Benchmark for C2H2CdIN3S (Pbcn)

Volume
- measured: 16.57 Å³/atom (293 K, diffraction)
- calculated, r2SCAN+rVV10: 16.28 Å³/atom